{"formula": "TaNbAl6", "sg": "C2/m", "case": "(010) surface, 9.6 Å film", "xc": "PBE", "mean distance to the nearest neighbour [Å]": 2.711, "distance between the film's outermost nuclei [Å]": 7.763, "shortest distance between two atoms [Å]": 2.662}
{"formula": "GaAlNAs", "sg": "R3m", "xc": "PBEsol", "lattice constant a [Å]": 3.501, "lattice constant c [Å]": 18.10}
{"formula": "GeN4Si2", "sg": "P2_1/m", "xc": "r2SCAN", "electron effective mass [m_e]": 0.41}
{"formula": "Fe2Ni9Pt", "sg": "P-3m1", "xc": "PBE", "volume [Å³/atom]": 12}
{"formula": "CGePb2", "sg": "R3m", "case": "(11-20)-oriented surface, film thickness 4.1 Å", "xc": "MACE-MPA-0 (machine-learned potential)", "surface energy [J/m2]": 0.5}
{"formula": "Bi2Ca", "sg": "Cmcm", "case": "(001)-oriented surface, film thickness 9.0 Å", "xc": "PBE", "remark": "doubtful: it includes the strain energy of another functional's geometry", "surface energy [J/m2]": 0.5}
{"formula": "CNb2Si", "sg": "P4/mmm", "case": "(110)-oriented surface, film thickness 9.7 Å", "xc": "PBE", "density of states within about 0.2 eV of the Fermi level [states/eV per atom]": 0.522}
{"formula": "Mo3S4Te4W", "sg": "P3m1", "case": "Br_Te (site 1 of 4), on 1 of 12 sublattice sites", "xc": "optB88-vdW", "remark": "doubtful: it includes the strain energy of another functional's geometry", "substitution energy [eV]": 0.3}
{"formula": "Ga3In2N6Sc", "sg": "Cm", "xc": "MACE-MPA-0 (machine-learned potential)", "remark": "doubtful: the cell and its end members may not have kept one structure", "energy of mixing from InGa2N3 and InSc2N3 in the Cm structure [meV/atom]": 35.06}
{"formula": "B2FeNi", "sg": "Amm2", "case": "(010)-oriented surface, film thickness 8.4 Å", "xc": "PBE", "remark": "doubtful: it includes the strain energy of another functional's geometry", "surface energy [J/m2]": 2.8}
{"formula": "C3Mo2W", "sg": "P-6m2", "xc": "PET-OMat-S (machine-learned potential)", "elastic constant C44 [GPa]": 223.3}
{"formula": "AuGa2", "sg": "Fm-3m", "xc": "MACE-MPA-0 (machine-learned potential)", "volume [Å³/atom]": 20, "measured": "volume = 18.57 Å³/atom (diffraction)"}
{"formula": "MgO2Zn", "sg": "Pmn2_1", "case": "(100)-oriented surface, film thickness 6.5 Å", "xc": "HSE06@PBE", "calculated band gap [eV]": 4.0, "measured": "Mg0.5Zn0.5O (alloy): band gap = 4.5 eV (film)"}
{"formula": "InTe", "sg": "R3m", "case": "sheet, 3 layers", "xc": "PBE+D3(BJ)", "cleavage energy [J/m2]": 0.3}
{"formula": "ThCr2Si2-type Ir2Si2Y", "case": "Sn_Si, on 1 of 10 sublattice sites", "xc": "PBE", "density of states within about 0.4 eV of the Fermi level [states/eV per atom]": 0.325}
{"formula": "sphalerite-type CdTe", "case": "Bi_Cd, on 1 of 16 sublattice sites", "xc": "LDA", "lattice constant a [Å]": 6.476, "mean distance from the doped site to its 4 nearest neighbours [Å]": 3.025, "change in volume per atom [%]": 2.510}